Compound & Space group & System & lab value & Functional & Remark & Result \\
\hline
trigonal SnSiGe$_2$ & P3m1 & - & - & PET-OMat-S (machine-learned potential) & - & lowest zone-center optical phonon frequency (negative if imaginary) 41.68 1/cm \\
lanarkite-type dilead molybdate & - & ε_[010] = -2%, uniaxial & unstrained Pb2MoO5 (C2/m): volume 16.98 Å³/atom (diffraction) & r2SCAN meta-GGA & - & V/N 17.3 Å^3/atom \\
SnBiSbSe4 & R3m & - & - & r2SCAN+SOC & doubtful: it includes the strain energy of another functional's geometry & ΔH$_f$ -0.10 eV/atom \\
orthorhombic Zr$_2$WVO$_8$ & Cmmm & under biaxial strain of -1.5% in the (001) plane & - & r2SCAN meta-GGA & - & longest V–X distance (X = first-shell neighbor) 2.152 angstrom; out-of-plane strain normal to (001) 1.121 % \\
tetragonal CdZnS$_2$ & P$\bar{4}$m2 & under biaxial strain of +0.5% in the (110) plane & - & DFT (PBE) & - & lowest zone-center optical phonon frequency (negative if imaginary) 69.21 1/cm; average high-frequency dielectric constant 6.132; polarization-averaged long-wavelength refractive index 2.476 \\
Mg2SnGeN4 & Pc & - & - & DFT (PBEsol) & - & hole effective mass (harmonic mean over directions) 0.500 mₑ \\
trigonal PbZnSeTe & P3m1 & - & - & PBE0@PBE & - & calculated electronic band gap 1.82 eV \\
rhombohedral Li$_2$PBiO$_6$ & R3 & - & - & DFT (PBEsol) & - & V/N 10.2 Å^3/atom \\
monoclinic PdAu$_4$Cu$_3$Sn$_4$ & C2/m & ε_[001] = -1.2%, uniaxial & - & r2SCAN meta-GGA & - & longest Cu–X distance (X = first-shell neighbor) 2.925 angstrom; mean transverse normal strain 0.386 % \\
V2NPO & P2/m & - & - & DFT (PBEsol) & - & average DOS within approximately ±0.2 eV of the Fermi level 0.794 states/eV per atom \\
hexagonal RbBiTe$_2$ & P6$_3$/mmc & - & - & HSEsol & - & calculated electronic band gap 1.48 eV \\
YbCrMnBi2 & P3m1 & +3% biaxial strain in the (0001) plane, other dimensions held & - & DFT (PBE) & 4f moments left out & magnetic moment 0.10 μ_B/atom \\
tetragonal HfTiC$_2$ & P4/mmm & - & - & DFT (PBEsol) & - & bulk modulus K 255 GPa \\
rhombohedral Zr$_3$CN & R3c & under biaxial strain of +1% in the (0001) plane & - & DFT (PBE) & - & average DOS within approximately ±0.2 eV of the Fermi level 0.748 states/eV per atom \\
rhombohedral Ga$_4$Al$_3$As$_7$ & R3m & R3m site ordering, fraction of unlike pairs = 14% & - & GFN1-xTB (tight binding) & - & lowest zone-center optical phonon frequency (negative if imaginary) 29.60 1/cm \\
beta-tin(IV) nitride & - & ε_[0001] = -1%, uniaxial & - & DFT (PBEsol) & - & strain energy E$_s$ 1.190 meV atom⁻¹; σ (uniaxial, tension positive) -2.223 GPa \\
monoclinic SnPS$_3$ & Pc & - & volume 22.86 Å³/atom (diffraction) & rVV10 & - & V/N 23.7 Å^3/atom \\
Ag2TaNbO6 & R3 & +1.5% biaxial strain in the (0001) plane & - & DFT (PBEsol) & - & out-of-plane strain normal to (0001) -1.636 % \\
PbTiO3 & I4/mcm & at 4 GPa & PbTiO3 (P4mm) at ambient pressure: volume 12.62 Å³/atom (298 K, diffraction) & PET-OMAD-S (machine-learned potential) & - & V/N 11.8 Å^3/atom \\
monoclinic PtNi$_3$Ge$_2$Si$_2$ & Pm & at 3 GPa & - & DFT-LDA & - & V/N 12.8 Å^3/atom \\
CsMgBr3 & P63/mmc & on the lattice of CsCdBr3 & - & DFT (PBEsol) & without LO-TO splitting & highest optical phonon frequency at Γ 308 1/cm \\
anatase-type stannic oxide & I4$_1$/amd & - & SnO2 (P42/mnm): highest zone-centre phonon 781 cm⁻¹ (Raman) & DFT-LDA & without LO-TO splitting & highest optical phonon frequency at Γ 747 1/cm \\
trigonal ScAlN$_2$ & P3m1 & under biaxial strain of +1.5% in the (0001) plane & - & DFT (PBE) & - & out-of-plane strain normal to (0001) -2.078 % \\
tetragonal Pb$_2$HfTiO$_6$ & P4mm & - & - & DFT (PBEsol) & - & ΔH$_f$ -2.54 eV/atom \\
rhombohedral Ca$_3$MnPtO$_6$ & R$\bar{3}$c & - & - & PBE+U & - & V/N 12.7 Å^3/atom \\
cubic RuCoAl$_2$ & Fm$\bar{3}$m & - & - & r2SCAN meta-GGA & - & V/N 12.3 Å^3/atom \\
Ni3Sn2Bi2 & Cm & +2% uniaxial strain along [100] & - & DFT (PBEsol) & - & lattice parameter a 12.68 angstrom; unit-cell parameter b 4.079 angstrom; c-axis lattice parameter 5.352 angstrom; theoretical density 10.32 g/cm^3; average nearest-neighbour interatomic distance 2.624 angstrom; minimum distance from Ni to its nearest neighbors 2.530 angstrom \\
tetragonal YInSnMoS$_8$ & I$\bar{4}$m2 & at 4.5 GPa & - & vdW-DF2 & - & calculated electronic band gap 0.00 eV \\
half-Heusler YAuSn & F-43m & - & - & DFT (PBE) & - & Voigt–Reuss–Hill shear modulus 39.39 GPa; VRH Young's modulus 101.7 GPa; elastic tensor component C$_{11}$ 126.6 GPa; elastic tensor component C$_{12}$ 58.23 GPa; elastic tensor component C$_{44}$ 43.30 GPa; polycrystalline Poisson's ratio ν (Hill average) 0.291 \\
CuPt-ordered InGaAs$_2$ & R3m & - & - & PET-MAD-S 1.6+D3(BJ) (machine-learned potential) & - & ΔH$_f$ -0.38 eV/atom \\
NbWS$_2$Se$_2$ & - & atomically thin sheet & - & LDA+SOC & - & average DOS within approximately ±0.2 eV of the Fermi level 0.510 states/eV per atom \\
trigonal Ga$_2$AlSbAs$_2$ & P3m1 & - & - & DFT (PBEsol) & - & V/N 24.8 Å^3/atom \\